We ran DFT-HSE06 on Mg2LaTaO6 in C2/m and found that its average distance from the Mg site to its 5 nearest neighbors is 2.027 Å. In the lab, unstrained ZnO (wurtzite, P63mc) shows a hole mass of 0.6 m_e (298 K). When ZnO in P3m1 (+2.4% biaxial strain in the (0001) plane) is calculated with DFT-PBEsol, the hole eff. mass (directional harmonic avg.) is 0.366 mₑ, the median energy of optical transitions is 5.652 eV, the strain energy is 9.270 meV/atom and the mean biaxial stress (tension positive) is 5.305 GPa. When C6H10ClNPbS2 in No. 2 is calculated with DFT (LDA) (remark: doubtful), the average electron effective mass is 1.28 mₑ. We ran DFT (LDA) on SnZnSSe in No. 160 (remark: without LO-TO splitting) and found that its highest phonon wavenumber at q = 0 (without LO–TO splitting) is 308 cm^-1. We ran DFT-PBEsol on InGa4AlN6 in No. 25 and found that its V/N is 12 A^3/atom. When HfTa3Nb2Ru6 in P4mm is calculated with DFT-r2SCAN, the V/N is 16 A^3/atom. We ran rVV10 on HfV2SnS8 in P2/m (on the lattice of TiV2SnS8) and found that its nearest-neighbor distance averaged over all atoms is 2.433 Å and its average distance from the Hf site to its 6 nearest neighbors is 2.538 Å. In the lab, NiAl (Pm-3m) shows a shear modulus of 71.5 GPa (B2, 298 K), a Young's modulus of 206 GPa (B2) and a Poisson's ratio of 0.318 (ultrasonic pulse-echo). We ran optB88-vdW on CsCl-type NiAl and found that its DOS within ~0.2 eV of EF is 0.414 states/eV per atom, its average Fermi velocity is 7.443 10⁵ m/s, its Voigt–Reuss–Hill shear modulus is 67.82 GPa, its aggregate Young's modulus Y (VRH) is 178.1 GPa, its relative energy E_rel vs. the CuPt-type polymorph is -235.0 meV/atom and its Poisson's ratio νH in the Hill approximation is 0.313. When La2AlSi2 in No. 71 is calculated with DFT-HSE06, the V/N is 23 A^3/atom. We ran DFT-PBEsol on CsPbSb in No. 186 and found that its computed band gap is 0.5 eV. When Pb2CdSnS4 in No. 99 (+1.5% equibiaxial strain in (001), other strain components zero) is calculated with LAK, the computed band gap is 0.3 eV. We ran DFT (LDA) on Ba2SrPbTe4 in No. 10 and found that its hole eff. mass (directional harmonic avg.) is 0.489 mₑ.